Simulation summary

SevenNet-0 (machine-learned potential) run on karrooite (magnesium dititanate) finished: volume per atom = 12 A^3/atom; vs expt.: volume 11.37 Å³/atom (diffraction)
r²SCAN run on tetragonal BaCr2As2 (101) surface [I4/mmm, #139], 3.8 Å thick (remark: not the ground state) finished: magnetization M = 1.6 μB/atom
HSE06@PBE run on In3AlN4 [Pm] finished: calculated largest gap near E_F = 1.334 eV, calculated HOMO-LUMO energy gap ΔE_HL = 1.334 eV
LDA run on rhombohedral WTeO6 [R-3, #148], neutral W vacancy, (0001) biaxial strain ε = +1% (indexed on the ordered crystal's axes), 32 atoms per cell finished: total spin moment m_s of the cell = 6 μB, largest single-site spin moment (m_max) = 0.758 μB
PBE run on tetragonal Al3In [I4/mmm, #139], Cd-for-Al substitution (site 2 of 2), substitution level 1/24 finished: DOS near E_F (about ±0.4 eV) = 0.420 states/eV per atom
PBE run on tetragonal MnCuAl4 [I422, #97], neutral Mn-on-Al antisite, 24 atoms per supercell finished: DOS near E_F (about ±0.4 eV) = 0.476 states/eV per atom, spin polarization near E_F = 18.55 %, total spin moment m_s of the cell = 7.192 μB, largest single-site spin moment (m_max) = 3.481 μB
PBE run on monoclinic Os2P2NCl (010) surface [Pc, #7], 5.6 Å thick (remark: doubtful: it includes the strain energy of another functional's geometry) finished: surface energy γ = 0.2 J m-2
revPBE run on W, (111) film, about 7 Å thick, with Ta for the outermost W finished: calculated energy gap = 0.0 eV
PET-MAD-S 1.6 (machine-learned potential) run on hexagonal tantalum diselenide [P63/mmc, #194], Bi-for-Se substitution, substitution level 1/16 (remark: doubtful: it includes the strain energy of another functional's geometry) finished: ΔE_sub = 2.3 eV
PET-MAD-S 1.6 (machine-learned potential) run on orthorhombic TiNbSi4 [F222, #22] finished: volume per atom = 14 A^3/atom
PBE run on orthorhombic Rh2CdPb2Ge [Fmm2, #42] (remark: doubtful: the cell and its end members may not have kept one structure) finished: Rh2CdPb3–Rh2CdGe3 mixing energy (Fmm2 endmembers as reference) = 53.00 meV per atom
PBEsol run on hexagonal Mg3Sn (0001) surface [P63/mmc, #194], 10.4 Å thick finished: workfunction = 3.7 eV